According to PBEsol, orthorhombic Gd2Ni2Sn (space group Immm, #71) has a theoretical density of 9.361 g/cm3, an average distance from each atom to its closest neighbor of 2.655 angstrom, an a-axis length of 4.243 angstrom, a lattice parameter b of 5.574 angstrom, a cell length c of 8.258 angstrom and an average Gd-site bond length (15 nearest neighbors) of 3.224 angstrom.
According to optB88-vdW, tetragonal CsBaSb (space group P4/nmm, #129) has a ΔE_f of -0.97 eV/atom.
According to r2SCAN, tetragonal LiHg2TlS4 (space group I-42m, #121) has an atomic volume of 24.9 A^3/atom.
At the LAK level, trigonal Rb2InScS4 (space group P-3m1, #164) shows an atomic volume of 25.4 A^3/atom.
At the HSE06 level, Ti2Ir3Al (space group P4/mmm) shows an atomic volume of 14.3 A^3/atom.
At the PBEsol level, triclinic RbHgBiBr5Cl (space group P1, #1) shows a bulk modulus K of 10 GPa.
At the vdW-DF3-opt1 level, rhombohedral LaScS2 (space group R3m, #160) (remark: doubtful) shows an average electron speed at the Fermi level of 3.612 10⁵ m/s.
In experiments on BN (F-43m), the volume is 5.91 Å³/atom (diffraction). According to r2SCAN, rocksalt BN has an atomic volume of 5.3 A^3/atom.
At the MS0 level, cubic Rh3Zn (space group Pm-3m, #221) shows an atomic volume of 13.5 A^3/atom.
According to HISS, tetragonal Ca3Zn2Ga (space group P4/mmm, #123) has a bulk modulus K of 34 GPa.
At the PBEsol level, Ta2P3 (space group P-6m2) (on the lattice of Mo2P3) shows a phonon-limited in-plane resistivity ρ_ab at 300 K of 47.14 μΩ·cm, a phonon contribution to the c-axis resistivity at 300 K of 50.41 μΩ·cm, a dimensionless electron–phonon coupling λ_el-ph of 0.463 and an electron MFP at 300 K of 4.337 nm.
According to SevenNet-0+D3(BJ) (machine-learned potential), cubic ScSeCl (space group F-43m, #216) has an atomic volume of 21.8 A^3/atom.
According to PET-OMAD-S (machine-learned potential), cubic Mg2PtAg (space group Fm-3m, #225) has a longitudinal wave velocity of the polycrystalline aggregate of 3.869 km s⁻¹, a polycrystalline shear wave velocity of 1.845 km s⁻¹ and an elastic-constant Debye temperature T_D of 243.3 K.
According to PBEsol, tetragonal HfIrCu2 (space group P4/mmm, #123) has a ΔE_f of -0.31 eV/atom.
According to HSE06, rhombohedral ReB2 (space group R-3m, #166) has a calculated energy gap of 0.00 eV.
At the PET-OMat-S (machine-learned potential) level, MoAu3Zn2 (space group P4/mmm) (remark: without LO-TO splitting) shows an ω_max(Γ) of 179 cm^-1.
According to PBEsol, monoclinic Mn3BiI3 (space group Pm, #6) (remark: not the ground state) has a ΔE_f of 0.05 eV/atom.
According to PBEsol, trigonal Ru2CoAl3 (space group P-3m1, #164) has a ρ(300 K) of 10.1 μΩ·cm.
At the r2SCAN level, cubic Bi12SnO20 (space group I23, #197) (-1.2% uniaxial strain along [111]) shows a calculated direct gap E_g,dir of 3.248 eV.
At the r2SCAN+D4 level, tetragonal Ga2Te5 (space group I4/m, #87) shows an atomic volume of 31.7 A^3/atom.
According to r2SCAN+rVV10, tetragonal Al4PAs2Sb (space group I-4, #82) has an atomic volume of 23.6 A^3/atom.
At the BEEF-vdW level, orthorhombic Li2CsCl3 (space group Immm, #71) (on the lattice of Li2TlCl3) (remark: doubtful: the result may have an error that comes from the set-up or the analysis; without LO-TO splitting) shows an ω_max(Γ) of 361 cm^-1.
At the WC level, monoclinic Ba3Mg2CdO6 (space group C2, #5) shows a ΔE_f of -2.48 eV/atom.
At the PET-OMAD-S (machine-learned potential) level, marcasite FeTe2 (space group Pnnm) (remark: without LO-TO splitting) shows an ω_max(Γ) of 263 cm^-1.